Calculations on Ni8CuRhAl10 (space group I4/mmm) (+3% biaxial strain in the (001) plane) with r²SCAN yield a unit cell dimension a of 4.184 angstrom, a lattice parameter c of 28.06 angstrom, a density ρ of 6.125 g/cm³, a mean nearest-neighbor separation of 2.506 angstrom, a distance from nickel to the closest atom in its first coordination shell of 2.496 angstrom and a largest Ni–ligand distance in the first coordination shell of 2.515 angstrom.
Calculations on Ag2InSbSe4 (space group C2) with HSE yield a unit cell dimension a of 8.778 angstrom, a unit cell dimension b of 12.34 angstrom, a lattice parameter c of 6.208 angstrom, a density ρ of 5.361 g/cm³ and a mean nearest-neighbor separation of 2.646 angstrom.
Calculations on tetragonal AlNi6Te2 (space group I4mm, #107) with r²SCAN yield a unit cell dimension a of 3.703 angstrom, a lattice parameter c of 18.81 angstrom, a density ρ of 8.169 g/cm³, a mean nearest-neighbor separation of 2.485 angstrom, a distance from nickel to the closest atom in its first coordination shell of 2.467 angstrom and a largest Ni–ligand distance in the first coordination shell of 2.697 angstrom.
Calculations on La3AsS3 (space group P21/m) (-1.6% uniaxial strain along [001]) with HSE yield a unit cell dimension a of 8.170 angstrom, a unit cell dimension b of 4.354 angstrom, a lattice parameter c of 11.49 angstrom, a density ρ of 4.849 g/cm³, a mean nearest-neighbor separation of 2.837 angstrom and a distance from lanthanum to the closest atom in its first coordination shell of 2.719 angstrom.
With r²SCAN, we obtain for tetragonal CoMoNb2 (space group P4/mmm, #123) a unit cell dimension a of 3.195 angstrom, a lattice parameter c of 6.150 angstrom, a density ρ of 9.014 g/cm³ and a mean nearest-neighbor separation of 2.725 angstrom.
With HSE, we obtain for trigonal ordered Mg0.25Cd0.5Hg0.25Te (space group P3m1, #156) (P3m1 order with 20% unlike pairs) a unit cell dimension a of 4.623 angstrom, a lattice parameter c of 15.11 angstrom, a density ρ of 5.700 g/cm³ and a mean nearest-neighbor separation of 2.826 angstrom.
Calculations on C3HBrTe3 (space group P21/c) (at 4 GPa) with HSE06+D3 yield a unit cell dimension a of 3.971 angstrom, a unit cell dimension b of 11.07 angstrom, a lattice parameter c of 14.43 angstrom, a density ρ of 5.244 g/cm³ and a mean nearest-neighbor separation of 1.689 angstrom.
Calculations on tetragonal AgCdY10 (space group I4/mmm, #139) with r²SCAN yield a unit cell dimension a of 5.102 angstrom, a lattice parameter c of 28.24 angstrom, a density ρ of 5.012 g/cm³ and a mean nearest-neighbor separation of 3.390 angstrom.
Calculations on CH7F5N6O2S (space group P-1) (at 2 GPa) with r²SCAN+D3(BJ) yield a unit cell dimension a of 6.609 angstrom, a unit cell dimension b of 7.307 angstrom, a lattice parameter c of 8.282 angstrom, a density ρ of 2.298 g/cm³, a mean nearest-neighbor separation of 1.231 angstrom and a distance from oxygen to the closest atom in its first coordination shell of 1.242 angstrom.
With r²SCAN+D3(BJ), we obtain for Sb2PTe3 (space group Cm) (-1% uniaxial strain along [001]) a unit cell dimension a of 49.29 angstrom, a unit cell dimension b of 4.145 angstrom, a lattice parameter c of 7.129 angstrom, a density ρ of 6.043 g/cm³, a mean nearest-neighbor separation of 2.769 angstrom and a distance from phosphorus to the closest atom in its first coordination shell of 2.534 angstrom.
Calculations on 21R-carborundum (at 2 GPa) with r²SCAN yield a unit cell dimension a of 3.069 angstrom, a lattice parameter c of 52.70 angstrom, a density ρ of 3.252 g/cm³, a mean nearest-neighbor separation of 1.879 angstrom, a distance from carbon to the closest atom in its first coordination shell of 1.878 angstrom and a largest C–ligand distance in the first coordination shell of 1.887 angstrom. When SiC (21R, R3m) at ambient pressure is measured, a = 3.08, c = 52.89 Å. When SiC (carborundum) at ambient pressure is measured, the density is 3.17 g/cm³.
With r²SCAN, we obtain for orthorhombic HfO8Ta2V (space group C222, #21) (at 9 GPa) a unit cell dimension a of 5.561 angstrom, a unit cell dimension b of 9.589 angstrom, a lattice parameter c of 5.567 angstrom, a density ρ of 8.047 g/cm³, a mean nearest-neighbor separation of 1.980 angstrom and a distance from oxygen to the closest atom in its first coordination shell of 1.950 angstrom.
With r²SCAN, we obtain for orthorhombic AsMn3 (space group Cmcm, #63) (remark: not the ground state) a unit cell dimension a of 3.876 angstrom, a unit cell dimension b of 17.17 angstrom, a lattice parameter c of 3.793 angstrom, a density ρ of 6.307 g/cm³ and a mean nearest-neighbor separation of 2.612 angstrom. Measurements on it find a = 3.788 Å (diffraction cell quoted from ICSD 40437, on the paper's own axes).
With GGA-PBEsol, we obtain for orthorhombic chromium diboride (CrB2) (space group Cmmm, #65) (spins up-up-down-down) a unit cell dimension a of 2.934 angstrom, a unit cell dimension b of 5.102 angstrom, a lattice parameter c of 2.999 angstrom, a density ρ of 5.445 g/cm³ and a mean nearest-neighbor separation of 1.884 angstrom. Experimentally, CrB2 (P6/mmm) has a density of 5.2 g/cm³ (theoretical density).
Calculations on CoPt2 (space group I4/mmm) (-1% biaxial strain in the (001) plane) with GGA-PBEsol yield a unit cell dimension a of 2.665 angstrom, a lattice parameter c of 11.41 angstrom, a density ρ of 18.41 g/cm³, a mean nearest-neighbor separation of 2.601 angstrom, a distance from cobalt to the closest atom in its first coordination shell of 2.601 angstrom and a largest Co–ligand distance in the first coordination shell of 2.665 angstrom.
With r²SCAN+D3(BJ), we obtain for monoclinic AsSb5 (space group Cm, #8) (-2.4% biaxial strain in the (001) plane) a unit cell dimension a of 11.80 angstrom, a unit cell dimension b of 4.012 angstrom, a lattice parameter c of 8.838 angstrom, a density ρ of 6.096 g/cm³, a mean nearest-neighbor separation of 2.762 angstrom and a distance from arsenic to the closest atom in its first coordination shell of 2.670 angstrom.
With rev-vdW-DF2, we obtain for monoclinic PtS4V (space group Cm, #8) (spins parallel) a unit cell dimension a of 11.69 angstrom, a unit cell dimension b of 3.403 angstrom, a lattice parameter c of 5.692 angstrom, a density ρ of 5.578 g/cm³ and a mean nearest-neighbor separation of 2.332 angstrom.
Calculations on cubic niobium(II) oxide (NbO) (space group Pm-3m, #221) (-0.75% uniaxial strain along [111]) with r²SCAN yield a unit cell dimension a of 4.213 angstrom, a density ρ of 7.255 g/cm³, a mean nearest-neighbor separation of 2.107 angstrom, a distance from oxygen to the closest atom in its first coordination shell of 2.107 angstrom, a largest O–ligand distance in the first coordination shell of 2.107 angstrom and a strain averaged over the two transverse directions of 0.225 %. In the lab, unstrained NbO (Pm-3m) shows a density of 7.3 g/cm³ (X-ray). In the lab, unstrained NbO (cubic, Pm-3m) shows a = 4.211 Å.
With HSE, we obtain for CsRbNaAs (space group P63mc) (at 4 GPa) a unit cell dimension a of 5.184 angstrom, a lattice parameter c of 10.94 angstrom, a density ρ of 4.126 g/cm³, a mean nearest-neighbor separation of 3.241 angstrom, a distance from rubidium to the closest atom in its first coordination shell of 3.465 angstrom and a largest Rb–ligand distance in the first coordination shell of 3.694 angstrom.
With r²SCAN+D3(BJ), we obtain for hexagonal ordered GaTe0.5Se0.5 (space group P6_3mc, #186) (-0.8% biaxial strain in the (0001) plane) a unit cell dimension a of 3.886 angstrom, a density ρ of 5.301 g/cm³, a mean nearest-neighbor separation of 2.490 angstrom, a distance from tellurium to the closest atom in its first coordination shell of 2.611 angstrom, a largest Te–ligand distance in the first coordination shell of 2.611 angstrom and a lattice strain Δd/d0 of the (0001) planes of 0.328 %.
Calculations on monoclinic CoMnNi2Pd2 (space group P2/m, #10) (+1.5% uniaxial strain along [010]) with GGA-PBEsol yield a unit cell dimension a of 4.366 angstrom, a unit cell dimension b of 2.691 angstrom, a lattice parameter c of 6.315 angstrom, a density ρ of 9.966 g/cm³, a mean nearest-neighbor separation of 2.517 angstrom and a distance from nickel to the closest atom in its first coordination shell of 2.492 angstrom.
With r²SCAN+D3(BJ), we obtain for orthorhombic Se8VW3 (space group Pmm2, #25) a unit cell dimension a of 3.303 angstrom, a unit cell dimension b of 12.90 angstrom, a lattice parameter c of 5.730 angstrom, a density ρ of 8.398 g/cm³, a mean nearest-neighbor separation of 2.510 angstrom and a distance from selenium to the closest atom in its first coordination shell of 2.472 angstrom.
With r²SCAN, we obtain for orthorhombic Al5Co4Ru (space group Cmmm, #65) a unit cell dimension a of 4.030 angstrom, a unit cell dimension b of 20.15 angstrom, a lattice parameter c of 2.883 angstrom, a density ρ of 6.692 g/cm³, a mean nearest-neighbor separation of 2.447 angstrom and a distance from ruthenium to the closest atom in its first coordination shell of 2.478 angstrom.
With r²SCAN, we obtain for monoclinic CoGe2Zr2 (space group C2/m, #12) a unit cell dimension a of 9.886 angstrom, a unit cell dimension b of 3.962 angstrom, a lattice parameter c of 9.645 angstrom, a density ρ of 7.663 g/cm³, a mean nearest-neighbor separation of 2.502 angstrom and a β (conventional cell) of 117.5 degrees.
Calculations on monoclinic auric chloride (AuCl3) (space group P2_1/c, #14) (at 8 GPa) with r²SCAN+D3(BJ) yield a unit cell dimension a of 5.815 angstrom, a unit cell dimension b of 10.07 angstrom, a lattice parameter c of 5.757 angstrom, a density ρ of 6.247 g/cm³, a mean nearest-neighbor separation of 2.271 angstrom and a distance from gold to the closest atom in its first coordination shell of 2.254 angstrom. As measured, AuCl3 (P21/c) has a = 6.57, b = 11.04, c = 6.44 Å (X-ray cell quoted from Acta Cryst. 11, on the paper's own axes). As measured, AuCl3 (monoclinic, P21/c) at ambient pressure has a density of 4.7 g/cm³ (298 K).
Calculations on Ca4Ni4Al (space group C2/m) (+0.75% biaxial strain in the (010) plane) with r²SCAN yield a unit cell dimension a of 10.67 angstrom, a unit cell dimension b of 4.084 angstrom, a lattice parameter c of 8.962 angstrom, a density ρ of 3.778 g/cm³, a mean nearest-neighbor separation of 2.592 angstrom and a distance from nickel to the closest atom in its first coordination shell of 2.316 angstrom.
With HSE, we obtain for tetragonal BeCN2 (space group I-42d, #122) (+0.75% biaxial strain in the (001) plane) a unit cell dimension a of 7.816 angstrom, a lattice parameter c of 5.010 angstrom, a density ρ of 2.128 g/cm³, a mean nearest-neighbor separation of 1.345 angstrom, a distance from carbon to the closest atom in its first coordination shell of 1.218 angstrom and a largest C–ligand distance in the first coordination shell of 1.218 angstrom.
Calculations on trigonal Hf2NbS3Te3 (space group P3m1, #156) (-1% biaxial strain in the (0001) plane) with r²SCAN+D3(BJ) yield a unit cell dimension a of 3.644 angstrom, a lattice parameter c of 19.23 angstrom, a density ρ of 6.976 g/cm³, a mean nearest-neighbor separation of 2.658 angstrom, a distance from niobium to the closest atom in its first coordination shell of 2.499 angstrom and a largest Nb–ligand distance in the first coordination shell of 2.499 angstrom.
With r²SCAN, we obtain for orthorhombic Pb3Se3SnTe (space group Amm2, #38) (-3% biaxial strain in the (001) plane) a unit cell dimension a of 4.272 angstrom, a unit cell dimension b of 12.09 angstrom, a lattice parameter c of 9.010 angstrom, a density ρ of 7.883 g/cm³, a mean nearest-neighbor separation of 2.997 angstrom and a lattice strain Δd/d0 of the (001) planes of 2.274 %.
With r²SCAN, we obtain for Nb6Mo (space group C2/m) a unit cell dimension a of 10.38 angstrom, a unit cell dimension b of 3.266 angstrom, a lattice parameter c of 7.353 angstrom, a density ρ of 8.800 g/cm³, a mean nearest-neighbor separation of 2.794 angstrom and a β (conventional cell) of 98.35 degrees.
With HSE, we obtain for orthorhombic Ag2HgS4Si (space group Pmn2_1, #31) (-1.5% biaxial strain in the (001) plane) a unit cell dimension a of 7.585 angstrom, a unit cell dimension b of 6.967 angstrom, a lattice parameter c of 6.708 angstrom, a density ρ of 5.366 g/cm³, a mean nearest-neighbor separation of 2.275 angstrom and a distance from silicon to the closest atom in its first coordination shell of 2.119 angstrom.
Calculations on Fe3PtNi4 (space group C2/m) (-3% biaxial strain in the (010) plane) with GGA-PBEsol yield a unit cell dimension a of 7.767 angstrom, a unit cell dimension b of 3.692 angstrom, a lattice parameter c of 6.943 angstrom, a density ρ of 11.14 g/cm³, a mean nearest-neighbor separation of 2.401 angstrom and a distance from iron to the closest atom in its first coordination shell of 2.382 angstrom.